Within HSE06, phosphorus at the selenium position in monoclinic CLaLi3Se in Cm, No. 8 (1 of 4 replaced) is found to have a calculated max. energy gap near E_F of 1.921 eV and a calculated E_LUMO − E_HOMO of 0.000 eV.
Within HSEsol, a neutral zinc vacancy (site 1 of 3) in rhombohedral Mg3OSe5Zn3 in R3, No. 146 (supercell of 24 atoms) (remark: doubtful: the moment doesn't fit the electron count, so bands are partly filled on this k-mesh) is found to have a calculated max. energy gap near E_F of 1.662 eV, a calculated E_LUMO − E_HOMO of 0.000 eV, a total magnetic moment per cell of 0.989 Bohr magnetons and a highest spin moment of any atom of 0.392 Bohr magnetons.
Within HSE06@PBE, carbon at the nitrogen position (site 7 of 8) in monoclinic GeN8Si5 in Pm, No. 6 (with 12.5% carbon) is found to have a calculated max. energy gap near E_F of 2.497 eV, a calculated E_LUMO − E_HOMO of 1.493 eV, a total magnetic moment per cell of 1 Bohr magnetons and a highest spin moment of any atom of 0.223 Bohr magnetons.
Antimony at the arsenic position in rhombohedral Al4AsP3 in R3m, No. 160 (1 of 4 replaced) was studied in LDA, where its calculated max. energy gap near E_F equals 0.762 eV and its calculated E_LUMO − E_HOMO equals 0.762 eV.
A neutral Mg-on-In antisite in MgCdIn4O8 in F-43m (28-atom cell) was studied in r2SCAN, where its calculated max. energy gap near E_F equals 2.161 eV and its calculated E_LUMO − E_HOMO equals 0.000 eV.
Within HSEsol, nitrogen at the oxygen position (site 4 of 4) in orthorhombic BaO6SrTi2 in Amm2, No. 38 (with 16.7% nitrogen) is found to have a calculated max. energy gap near E_F of 0.444 eV, a calculated E_LUMO − E_HOMO of 0.000 eV, a total magnetic moment per cell of 1 Bohr magnetons and a highest spin moment of any atom of 0.567 Bohr magnetons. Experimentally, Ba0.5Sr0.5TiO3 (alloy, Pm-3m) has an optical gap of 3.05 eV (film, spin-coated at 5500 rpm on Si, annealed at 850 C, Tauc plot from reflectance).
Bismuth at the cadmium position in triclinic CdNbO7VZn in P1, No. 1 (1 of 4 replaced) was studied in PBE, where its calculated max. energy gap near E_F equals 2.513 eV and its calculated E_LUMO − E_HOMO equals 0.000 eV.
Within LDA, a neutral Al interstitial in spinel CdAl2S4 in Fd-3m (28-atom cell) is found to have a calculated max. energy gap near E_F of 0.965 eV and a calculated E_LUMO − E_HOMO of 0.000 eV. When CdAl2S4 (I-4) is measured, the optical gap is 3.94 eV (assuming a direct transition, at 85 K, from optical transmittance and reflectance, on a single crystal).
A neutral native oxygen interstitial in tetragonal spinel LiNbO4Zn (supercell of 28 atoms) was studied in PBEsol, where its calculated max. energy gap near E_F equals 2.288 eV and its calculated E_LUMO − E_HOMO equals 2.288 eV.
orthorhombic GeO4Si in P21212, No. 18 was studied in PBE0@PBE, where its calculated max. energy gap near E_F equals 5.550 eV and its calculated E_LUMO − E_HOMO equals 5.550 eV.
Ga2Al3P5 in Cm was studied in r2SCAN0, where its calculated max. energy gap near E_F equals 3.145 eV and its calculated E_LUMO − E_HOMO equals 3.145 eV.
Within PBEsol, CuGaI4 in I-4 is found to have a calculated max. energy gap near E_F of 1.677 eV and a calculated E_LUMO − E_HOMO of 1.677 eV.
monoclinic As3Ga2In4P3 in Cm, No. 8 was studied in PBE0@PBE, where its calculated max. energy gap near E_F equals 1.647 eV and its calculated E_LUMO − E_HOMO equals 1.647 eV.
Within rVV10, trigonal ClHf4S5Se2 in P3m1, No. 156 (dopants far apart) (remark: doubtful: the moment doesn't fit the electron count, so bands are partly filled on this k-mesh) is found to have a calculated max. energy gap near E_F of 0.596 eV and a calculated E_LUMO − E_HOMO of 0.000 eV.
GeSi2N4 in Cc was studied in mBJ, where its calculated max. energy gap near E_F equals 4.229 eV and its calculated E_LUMO − E_HOMO equals 4.229 eV.
Within PBE0, neutral germanium on the silicon site (next to 4 Si) in rhombohedral GeSi3 in R3m, No. 160 (supercell of 64 atoms) is found to have a calculated max. energy gap near E_F of 1.908 eV and a calculated E_LUMO − E_HOMO of 1.908 eV.